## VReN3 (Cmcm), (010) surface plane
DFT (r2SCAN) results
surface energy σ: 1.28 J m⁻²

## BiGaO3 (Cmc21), (130) surface plane
DFT (r2SCAN) results
surface energy σ: 0.69 J m⁻²

## Cs2O (cesium monoxide) (I4/m)
hybrid DFT (HSE06) results
calculated direct band gap: 1.51 eV
calculated E_gap with SO coupling: 1.15 eV
experiment: Cs2O (R-3m): smallest direct gap 2.2 eV (powder, 4.2 K, optical absorption), band gap 2.0 eV

## LiCuZn4Al2O8 (Pm)
DFT (r2SCAN) results
formation energy from the elements: -2.07 eV atom⁻¹

## PbLa2Sb2Te3 (P4/nmm), (001) surface plane, slab: large
BEEF-vdW, on RPBE's structures results
energy of adsorption E_ad of oxygen at the BEEF-vdW level: 0.45 eV

## Cs15Ca16PdI16Br32 (Cm)
r2SCAN0 results
remark: the magnetic order is undecided
maximum magnetic moment on an individual atom: 0.76 μB
magnetisation μ_0M: 0.00 T

## Be2GeSiN4 (Pc)
DFT (r2SCAN) results
net magnetization: 0.00 Bohr magnetons per atom

## CeYN2 (R-3m)
DFT-PBEsol results
bulk modulus B: 169 GPa

## Mn3FeCo4Sb2 (R-3m), (10-17) surface
DFT (r2SCAN) results
WF: 4.08 eV

## Rb2WO4 (dirubidium tungstate) (C2/m)
G0W0@r2SCAN results
smallest vertical quasi-particle gap at the G₀W₀ level with an r²SCAN reference: 7.45 eV
energy of the minimum direct gap above E_g in r²SCAN-based G₀W₀: 0.16 eV

## BaCaPd3PtTl2In2 (Pm)
DFT-PBEsol results
volumetric mass density: 9.37 g/cc
formation energy with respect to competing phases: 93 meV/atom
density of states at the Fermi level: 0.52 per eV per atom

## Ti2W2B4C3 (R-3m)
DFT (r2SCAN) results
volumetric mass density: 8.82 g/cc
E_coh: 7.15 eV atom⁻¹
density of states at the Fermi level: 0.04 per eV per atom

## Nb14CoB30 (P6/mmm), (0001) surface plane
DFT (r2SCAN) results
surface energy σ: 2.37 J m⁻²

## RbLa7Cu16O32 (P2)
r2SCAN+U results
bulk modulus B: 145 GPa

## CsSc3ReRuSn (I4/mmm)
DFT (r2SCAN) results
formation energy from the elements: -0.28 eV atom⁻¹

## CaAl2Si2-type BaMg2As2
hybrid DFT (HSE06) results
calculated direct band gap: 2.16 eV

## V5Ni2Si (Pmm2)
DFT (r2SCAN) results
V/N: 12.2 Å3/atom

## Cs2Ba2Ca3H8S2 (I4/mmm)
DFT (r2SCAN) results
net magnetization: 0.00 Bohr magnetons per atom

## Li2ScHfN3 (P2/m)
DFT (r2SCAN) results
formation energy from the elements: -1.59 eV atom⁻¹

## Ba16Ni15MnO32 (P2/m)
r2SCAN+U results
bulk modulus B: 84 GPa

## Pd2AgAs6 (Pca21)
DFT (r2SCAN) results
bulk modulus B: 103 GPa

## GeSi7C8 (R3m)
DFT (r2SCAN) results
volumetric mass density: 3.56 g/cc
formation energy with respect to competing phases: 132 meV/atom
E_coh: 6.22 eV atom⁻¹

## TlCu15ZnBe7Ge8Te32 (P1)
HSEsol results
calculated energy gap: 0.35 eV

## Zr5CuSn3 (P63/mcm)
DFT (r2SCAN) results
formation energy from the elements: -0.59 eV atom⁻¹